Simulation summary

According to GFN1-xTB (tight binding), monoclinic Pb5 Sn1 Te6 [C2/m, monoclinic] has a lowest zone-center optical phonon frequency (negative if imaginary) of 37.21 cm⁻¹. At the PET-OMat-S (machine-learned potential) level, rhombohedral K1 O1 Rb1 [R$\bar{3}$m, rhombohedral] (remark: doubtful: it relaxed to a cell whose proportions differ from the given one's by over 8%) shows a lowest zone-center optical phonon frequency (negative if imaginary) of 64.91 cm⁻¹. According to DFT-PBEsol, defect chalcopyrite CdIn2Te4 [I-4] has a lowest zone-center optical phonon frequency (negative if imaginary) of 45.20 cm⁻¹, a direction-averaged lattice contribution to the thermal conductivity at 300 K of 1.974 W/m-K, a lattice thermal conductivity κ$_⊥$ (normal to c) at 300 K of 1.868 W/m-K, a c-axis phonon thermal conductivity κ$_{ph}$ at T = 300 K of 2.187 W/m-K and a directionally averaged lattice thermal conductivity at 300 K without isotope scattering of 1.994 W/m-K. When it is measured, the thermal conductivity is 1.2 W/(m K) (300 K). According to DFT-HSE06, trigonal Cd2 Se3 Zn1 [P3m1, trigonal] (-3% uniaxial strain along [0001], other dimensions held) has a lowest zone-center optical phonon frequency (negative if imaginary) of 22.98 cm⁻¹. At the DFT-PBEsol level, hexagonal Br6 Cd2 Sr1 [P$\bar{6}$2m, hexagonal] shows a lowest zone-center optical phonon frequency (negative if imaginary) of -88.30 cm⁻¹. At the DFT-PBEsol level, tetragonal Cr1 Ir1 Ta2 [P4/mmm, tetragonal] shows a lowest zone-center optical phonon frequency (negative if imaginary) of 109.4 cm⁻¹. According to PET-OMat-S (machine-learned potential), tetragonal Ca3 P6 W2 [I4/mmm, tetragonal] has a lowest zone-center optical phonon frequency (negative if imaginary) of -140.1 cm⁻¹. At the MEAM (force field) level, L10 CoPt [P4/mmm, tetragonal] (+1.2% uniaxial strain along [110]) shows a lowest zone-center optical phonon frequency (negative if imaginary) of 172.4 cm⁻¹. According to SevenNet-l3i5 (machine-learned potential), monoclinic Au2 In1 Pd2 [C2/m, monoclinic] has a lowest zone-center optical phonon frequency (negative if imaginary) of 68.85 cm⁻¹. At the DFT-PBEsol level, hexagonal Pt1 Sb2 Zr6 [P$\bar{6}$2m, hexagonal] shows a lowest zone-center optical phonon frequency (negative if imaginary) of 95.91 cm⁻¹. According to DFT-r2SCAN, hexagonal Nb1 Ni2 [P6/mmm, hexagonal] (at 12 GPa) (remark: doubtful) has a lowest zone-center optical phonon frequency (negative if imaginary) of -47.65 cm⁻¹. According to DFT-r2SCAN, Ag3CuIn2 [Pm] (+0.75% shear strain between [001] and [010]) has a lowest zone-center optical phonon frequency (negative if imaginary) of 56.04 cm⁻¹. According to DFT-HSE06, monoclinic Ga2 Na2 Se3 Te1 [C2, monoclinic] (on the lattice of Ag2Ga2Se3Te) has a lowest zone-center optical phonon frequency (negative if imaginary) of 33.29 cm⁻¹. At the DFT-r2SCAN level, antiperovskite Mn$_3$PtN [Pm$\bar{3}$m, cubic] (on the lattice of Mn3CuN) shows a lowest zone-center optical phonon frequency (negative if imaginary) of 144.5 cm⁻¹. According to DFT-PBEsol, cubic Hf1 Rh2 Zn1 [Fm$\bar{3}$m, cubic] has a lowest zone-center optical phonon frequency (negative if imaginary) of 167.3 cm⁻¹. At the DFT-HSE06 level, hexagonal Cu3 Sn1 [P6$_3$/mmc, hexagonal] (-1% biaxial strain in the (0001) plane) shows a lowest zone-center optical phonon frequency (negative if imaginary) of 90.70 cm⁻¹. At the DFT-r2SCAN level, orthorhombic Ca1 Co4 Ge4 Sr1 [Cmmm, orthorhombic] shows a lowest zone-center optical phonon frequency (negative if imaginary) of 109.4 cm⁻¹. At the DFT-PBEsol level, rhombohedral LaAlO3 [R-3c] shows a lowest zone-center optical phonon frequency (negative if imaginary) of 28.16 cm⁻¹, a direction-averaged lattice contribution to the thermal conductivity at 300 K of 8.140 W/m-K, a lattice thermal conductivity κ$_⊥$ (normal to c) at 300 K of 7.436 W/m-K, a c-axis phonon thermal conductivity κ$_{ph}$ at T = 300 K of 9.548 W/m-K and a directionally averaged lattice thermal conductivity at 300 K without isotope scattering of 8.148 W/m-K. In experiments on LaAlO3 (R-3c), the thermal conductivity is 0.32 W/(cm K) (single crystal, substrate at superconducting YBCO bolometer operating temperature), the thermal conductivity is 11.5 W/(m K) (295 K, dc heated bar) and the thermal conductivity is 9 W/(m K) (295 K). At the DFT-HSE06 level, tetragonal Au1 Li1 Pd6 Pt4 [I4/mmm, tetragonal] shows a lowest zone-center optical phonon frequency (negative if imaginary) of 55.67 cm⁻¹. According to DFT-PBEsol, half-Heusler VNiSb (at 2.5 GPa) has a lowest zone-center optical phonon frequency (negative if imaginary) of 210.4 cm⁻¹. According to DFT-HSE06, HgZnCdSe3 [Cc] (+2% uniaxial strain along [010]) has a lowest zone-center optical phonon frequency (negative if imaginary) of 30.48 cm⁻¹. At the DFT-PBEsol level, monoclinic Ag4 Ca1 Sr5 Zn2 [C2/m, monoclinic] (at 2 GPa) shows a lowest zone-center optical phonon frequency (negative if imaginary) of 32.20 cm⁻¹. According to DFT-PBEsol, V2W3N5 [P-6m2] has a lowest zone-center optical phonon frequency (negative if imaginary) of 79.47 cm⁻¹, a basal-plane resistivity due to electron-phonon scattering at 300 K of 18.16 uOhm cm, a c-axis ρ$_e$-ph at 300 K of 22.38 uOhm cm, an electron-phonon coupling parameter of 0.545 and an electron mean free path (EMFP) at 300 K of 5.189 nm. According to DFT-PBEsol, Zr3As [Pm-3n] has a lowest zone-center optical phonon frequency (negative if imaginary) of 78.06 cm⁻¹.